First-principles data

Al<sub>4</sub>CoRu<sub>2</sub> (space group R-3m, rhombohedral) by r2SCAN+SOC -> DOS within ~0.2 eV of E<sub>F</sub> 0.489 states/eV per atom
NaInZrF6 (space group P312) by HISS -> computed band-gap energy 5.9 eV
AlBAs<sub>2</sub> (space group R3m, rhombohedral), under uniaxial strain of -3% in the [1-100] direction, other dimensions fixed by CHGNet 0.3.0 (machine-learned potential) -> lowest optical-branch frequency at the BZ center (negative for an imaginary mode) 41.57 1/cm
ordered Si<sub>0.5</sub>Ge<sub>0.5</sub> (space group P-6m2, hexagonal), at 3 GPa by PBEsol on HSE06 bands + SOC -> μ<sub>h</sub> along c at 300 K 2465 cm²/(V s)
ZnMn<sub>2</sub>Au (space group I-4m2, tetragonal) by r2SCAN+rVV10 (remark: not the ground state) -> E<sub>f</sub> -0.2 eV/atom
Na<sub>3</sub>TeO<sub>3</sub>F<sub>3</sub> (space group R3, rhombohedral) by MS0 (remark: doubtful) -> orientationally averaged effective hole mass (harmonic average) 5.611 m0
AuLa<sub>2</sub>LiO<sub>2</sub>Se<sub>2</sub> (space group P-4m2, tetragonal) by r²SCAN -> lowest optical-branch frequency at the BZ center (negative for an imaginary mode) 19.15 1/cm, ε<sub>∞</sub> (isotropic average) 6.831, zero-frequency electronic refractive index (directional average) 2.614
VMgO<sub>2</sub> (space group C2/m, monoclinic) by MGGAC -> magnetic moment 0.0 μ_B/atom
ZrZn<sub>2</sub>O<sub>4</sub> (space group Pbam, orthorhombic) by GGA-PBEsol -> lowest optical-branch frequency at the BZ center (negative for an imaginary mode) 57.03 1/cm, ε<sub>∞</sub> (isotropic average) 4.849, directionally averaged lattice thermal conductivity κ<sub>L</sub> at 300 K 7.923 W/(m·K), isotropic average of the lattice thermal conductivity tensor at 300 K in the absence of isotopic disorder 8.049 W/(m·K), zero-frequency electronic refractive index (directional average) 2.202
PbCdF<sub>6</sub> (space group R-3, rhombohedral), using the ZnPbF<sub>6</sub> cell parameters by GGA-PBEsol -> computed band-gap energy 2.4 eV
In3AlP4 (space group R3m) by DD-r2SCANH+SOC -> computed minimum direct band gap 2.018 eV; vs lab value: In3AlP4 (alloy, P63mc): band gap = 2.05 eV (nanostructure, 300 K, cathodoluminescence)
FeRuBaS<sub>6</sub> (space group P-6m2, hexagonal) by GGA-PBEsol (remark: without LO-TO splitting) -> maximum zone-center phonon frequency (no LO-TO splitting) 432 1/cm
Zn<sub>5</sub>MgTe<sub>6</sub> (space group P-31m, trigonal) by r²SCAN (remark: doubtful: the cell and its end members may not have kept one structure) -> mixing enthalpy with respect to P63/mmc MgTe and P63/mmc ZnTe 13.19 meV atom⁻¹
In<sub>5</sub>RuLa (space group P4/mmm, tetragonal) by HISS+SOC -> DOS within ~0.2 eV of E<sub>F</sub> 0.285 states/eV per atom
Sn<sub>2</sub>Cu<sub>2</sub>Ba (space group C2/m, monoclinic) by WC -> E<sub>f</sub> -0.4 eV/atom
ordered AgTe<sub>0.5</sub>S<sub>1.5</sub> (space group Cc, monoclinic) by r²SCAN -> lowest optical-branch frequency at the BZ center (negative for an imaginary mode) 32.02 1/cm, ε<sub>∞</sub> (isotropic average) 7.886, zero-frequency electronic refractive index (directional average) 2.808
Al<sub>3</sub>AgTi<sub>4</sub> (space group I4/mmm, tetragonal) by HSE -> E<sub>f</sub> -0.3 eV/atom
Ga3SeS (space group P2/m) by HSE -> DOS within ~0.2 eV of E<sub>F</sub> 0.179 states/eV per atom
Sn<sub>3</sub>HfO<sub>8</sub> (space group Pm, monoclinic), using the HfTi<sub>3</sub>O<sub>8</sub> cell parameters by r²SCAN (remark: without LO-TO splitting) -> maximum zone-center phonon frequency (no LO-TO splitting) 894 1/cm
GaAlAg<sub>2</sub>Sc<sub>2</sub> (space group Amm2, orthorhombic) by r2SCAN+rVV10 (remark: doubtful: the cell and its end members may not have kept one structure) -> mixing enthalpy with respect to P-6m2 ScAgGa and P-6m2 ScAgAl -1.051 meV atom⁻¹
GeZr3C3Sn (space group Amm2), on the lattice of GeTa3C3Sn by PET-MAD-S 1.6 (machine-learned potential) (remark: without LO-TO splitting) -> maximum zone-center phonon frequency (no LO-TO splitting) 651 1/cm
BaO<sub>2</sub> (space group Cmcm, orthorhombic) by AFQMC -> E<sub>coh</sub> 4.472 eV/atom
ScGdO<sub>3</sub> (space group Pnma, orthorhombic), uniaxial [001] strain of -1% by HSE -> computed band-gap energy 6.2 eV
Al<sub>2</sub>LuSi<sub>2</sub> (space group P-3m1, trigonal), ε<sub>biax</sub> = +1.6% in the (0001) plane by HSE -> computed band-gap energy 0.0 eV
IrTaSi (space group F-43m, cubic), under uniaxial strain of -4.5% in the [111] direction, other dimensions fixed by r²SCAN (remark: without LO-TO splitting) -> maximum zone-center phonon frequency (no LO-TO splitting) 338 1/cm
Au<sub>2</sub>CaSrP<sub>2</sub> (space group Imm2, orthorhombic) by GGA-PBEsol -> bulk modulus B<sub>0</sub> 74 GPa
InAuGe (space group F-43m, cubic) by optB88-vdW -> lowest optical-branch frequency at the BZ center (negative for an imaginary mode) 37.33 1/cm
hexagonal YSi<sub>2</sub>, +1.2% shear, axes [0001] and [1-100] by HSE -> computed band-gap energy 0.0 eV; vs lab value: unstrained YSi2 (phase not stated): band gap = 0 eV (metallic, no gap)
Pt<sub>3</sub>LaP (space group P4mm, tetragonal) by OFR2 -> computed band-gap energy 0.0 eV; vs lab value: Pt3LaP (antiperovskite-based tetragonal, P4/nmm): band gap = 0 eV (a metal, no gap)
NaBrF<sub>2</sub> (space group P6<sub>3</sub>/mmc, hexagonal), at 12 GPa by LDA -> computed band-gap energy 0.6 eV
Pb<sub>2</sub>TeBr<sub>2</sub> (space group C2/m, monoclinic) by rVV10 -> average volume per atom 36 A^3/atom
Ta3NbTi2C6 (space group P3m1) by HSE -> computed band-gap energy 0.0 eV